First-principles data

Formula  Symmetry  System  Method  Remark  Result  measured
V2O5  No. 139  -  r²SCAN  -  N(E) within ~0.2 eV of EF 0.243 states/eV per atom  -
Li6NBi  No. 187  using the Li6NSb cell parameters  GGA-PBEsol  -  mean nearest-neighbor separation 2.220 angstrom; average distance from the Bi site to its 5 nearest neighbors 2.502 angstrom  -
TiRu2IrO8  Pmmm  on the lattice of HfRu2IrO8  GGA-PBE  -  mean nearest-neighbor separation 2.009 angstrom; average distance from the Ti site to its 6 nearest neighbors 2.019 angstrom  -
ordered MgIn0.5Ga0.5AlO4  No. 6  -  GGA-PBE  -  formation enthalpy -2.4 eV per atom  -
ordered Ge0.25Si0.75  No. 160  (0001) in-plane biaxial strain of -1.2%  MACE-MPA-0 (machine-learned potential)  -  volume per atom 21 A^3/atom  -
cubic AlP  -  -  GGA-PBE  -  volume per atom 21 A^3/atom  -
ordered LiTa0.5Nb0.5O3  No. 146  (0001) in-plane biaxial strain of +2%  GGA-PBE  -  total energy per atom referenced to zero strain 5.130 meV/atom; average of the two in-plane principal stresses (tension taken as positive) 3.980 GPa  -
GeSSe  P21/m  -  PBE+D3(BJ)  -  Hill-averaged shear modulus GH 23.12 GPa; Hill Young's modulus EH 57.98 GPa; Poisson's ratio (Hill) 0.254  -
LaIr3Ge2  No. 191  -  GGA-PBE  without LO-TO splitting  top zone-centre optical mode 257 cm^-1  -
ordered In0.75Ga0.25Se0.75S0.25  No. 156  -  r²SCAN  -  CBM effective mass 0.12 m_e  -
InBAlN3  No. 156  -  HSE06@PBE  -  calculated lowest direct bandgap 1.405 eV  -
CoAgCu2  Pmm2  -  r2SCAN+rVV10  -  magnetization M 0.4 μB/atom  -
antiperovskite Sc3InN  Pm-3m  +1% biaxial strain in the (001) plane  PET-OMat-S (machine-learned potential)  -  total energy per atom referenced to zero strain 2.503 meV/atom; average of the two in-plane principal stresses (tension taken as positive) 2.214 GPa  -
Ba2SrTi3O9  No. 65  at a pressure of 10 GPa  GLLB-SC  doubtful  reciprocal of the direction-averaged inverse hole effective mass 1.820 m_e  -
La2RhCuSb4  P-4m2  -  GGA-PBEsol  -  volume per atom 24 A^3/atom  -
Cu4NiF7  No. 216  -  PBE+U  -  formation enthalpy -1.6 eV per atom  -
HfWCN  No. 160  at a pressure of 15 GPa  LDA (VWN)  -  N(E) within ~0.2 eV of EF 0.301 states/eV per atom; average electron speed at the Fermi level 6.644 10⁵ m/s  -
ordered SnGe0.5Si1.5N4  No. 6  (001) in-plane biaxial strain of -3%  HSE06@PBE  -  calculated lowest direct bandgap 3.335 eV  -
InGaSb2  Cm  -  GGA-PBEsol  -  volume per atom 32 A^3/atom  -
wurtzite GaAs  -  -  GFN1-xTB (tight binding)  -  volume per atom 24 A^3/atom  GaAs (F-43m): volume = 22.59 Å³/atom (diffraction)
ReMoO6  No. 10  -  GGA-PBE  doubtful  total-energy difference E − E(ordered Cmmm) 1.657 meV/atom  -
YScAlN3  Imm2  -  SCAN  doubtful  CBM effective mass 0.33 m_e  -
PbSnNb2O6  No. 123  (100) in-plane biaxial strain of +2.4%  GGA-PBEsol  -  volume per atom 14 A^3/atom  -
Cd2AsI  No. 160  -  LDA  -  Hill-averaged shear modulus GH 8.39 GPa; Hill Young's modulus EH 23.08 GPa; elastic stiffness coefficient c33 38.22 GPa; elastic stiffness coefficient c44 3.03 GPa  -
ordered Mn3Sn0.5Ge0.5C  No. 123  (001) biaxial strain, ε∥ = -4.5%, ε⊥ = 0  GGA-PBE  -  magnetization M 0.6 μB/atom  unstrained Mn3Sn0.5Ge0.5C (alloy, Pm-3m): saturation moment per atom = 0.144 μB (1.8 K, isothermal magnetization M(H))
AgAuS  Cmcm  -  r2SCAN0  doubtful: the k-mesh, or the interpolation on it, may be too coarse  calculated lowest direct bandgap 2.162 eV  -
ordered Mg0.4Zn0.6O  No. 119  at a pressure of 12 GPa  GGA-PBE  -  volume per atom 11 A^3/atom  -
WSn2  P6422  -  CHGNet 0.3.0 (machine-learned potential)  -  volume per atom 20 A^3/atom  -
ordered Ga0.5Al0.5P0.5Sb0.5  No. 160  -  GW (G₀W₀@PBE)  -  calculated E_gap 1.0 eV  -
Ru3Co2Al5  P2/m  -  GGA-PBE  -  formation enthalpy -0.6 eV per atom  -
Ta2Nb2AsBi3  C2  +2% biaxial strain in the (001) plane, other dimensions held  LDA  -  N(E) within ~0.2 eV of EF 0.298 states/eV per atom; average of the two in-plane principal stresses (tension taken as positive) 6.228 GPa  -
ordered W0.5Mo0.5N  No. 156  -0.5% uniaxial strain parallel to [11-20]  GGA-PBE  -  N(E) within ~0.2 eV of EF 0.673 states/eV per atom; total energy per atom referenced to zero strain 0.192 meV/atom; uniaxial tensile stress (negative in compression) -0.999 GPa  -